Computed values

Sc8In23MoS47Cl [P1] by r2SCAN → shear modulus 30 GPa, Young's modulus 79 GPa
stannite CdCu₂GeS₄ by HSE06 → computed least direct gap 1.60 eV [experiment: CdCu2GeS4 (Pmn21): band gap = 2.04 eV (powder, external quantum efficiency edge)]
MnSi₁₅Ta₄₈ [#1] by r2SCAN → density 14.12 g/cm³, energy above competing phases 50 meV/atom, cohesive energy 7.52 eV/atom
BaPd₅ [#191] by r2SCAN with the RPA's correction → mean energy of a set of vacancies with the RPA's correction 1.24 eV
As₂Ga₄O₉ [#118] by r2SCAN → volume 12.0 Å³ per atom
CF₂N₂Sr₂ [#194] by r2SCAN+rVV10 → density 3.62 g/cm³, energy above competing phases 11 meV/atom, cohesive energy 5.68 eV/atom
CdSb₂Si [#122] by r2SCAN → energy of formation 0.01 eV per atom
AgCuSiTe₄Zn [#82] by HSE06+D3 → volume 27.0 Å³ per atom
Cs₃NaS₈W₂ [#164] by HSE06+D3 → computed least direct gap 2.93 eV, computed band gap with spin-orbit coupling 2.89 eV, density 4.11 g/cm³, energy above competing phases 43 meV/atom
O₇P₂Th [#19], (010) slab by r2SCAN → ionization potential 7.43 eV
MgCu4Sn-type LuMgNi₄, (111) slab by r2SCAN → adsorption energy of whole NH3 in r2SCAN -1.10 eV
LiO₄Re [#110] by r2SCAN → volume 14.7 Å³ per atom [experiment: LiO4Re (P-1): volume = 14.47 Å³/atom (diffraction)]
GeLa₄N₃ [#11], (101) slab by r2SCAN → adsorption energy of whole NH3 in r2SCAN -0.67 eV
AlCs₆Sb₃ [#194] by r2SCAN+rVV10 → density 4.48 g/cm³, energy above competing phases 27 meV/atom, cohesive energy 2.29 eV/atom, states at Fermi level 0.07 per eV per atom
AlLuO₃ perovskite by PBEsol → bulk modulus 212 GPa
N₅Zr₄ [#87] by r2SCAN → energy of formation -1.79 eV per atom